Simulation summary

| crystal | symmetry | system | theory | remark | average volume per atom [Å3/atom] | measured |
|---|---|---|---|---|---|---|
| Y2Ni2GeSi | P-6m2 | - | DFT (LDA) | - | 16.9 | - |
| Ru2Co2Ni | P2/m | (001) plane strained biaxially by -1% | DFT-r2SCAN | - | 12.0 | - |
| K3Ta2AsO9 | P-3m1 | - | optB88-vdW | - | 12.1 | - |
| ZrP2O6F2 | P-3m1 | (0001) plane strained biaxially by +3% | r²SCAN+D3(BJ) | doubtful | 13.5 | - |
| SrSn5 | P6/mmm | - | DFT-r2SCAN | - | 28.7 | - |
| AlB4N3P2 | Cm | - | SOGGA | - | 8.6 | - |
| CsZnAs | P-6m2 | - | MACE-MPA-0 (machine-learned potential) | - | 32.0 | - |
| 2H-gold | - | [11-20] axis strained uniaxially by -1% | OFR2 | - | 17.2 | unstrained Au (P63/mmc): volume = 17.77 Å³/atom (diffraction) |
| In2GaAlO6 | P-6m2 | at 10 GPa | DFT-r2SCAN | - | 10.8 | - |
| BaSe3 | Cmcm | - | DFT-PBEsol | - | 32.1 | BaSe3 (P-421m): volume = 28.15 Å³/atom (diffraction) |
| Ti2CGe MAX phase | - | (10-10) plane strained biaxially by +0.5% | DFT-PBEsol | - | 13.1 | - |
| TiNbRu3Al | Amm2 | - | HSE12s | - | 14.3 | - |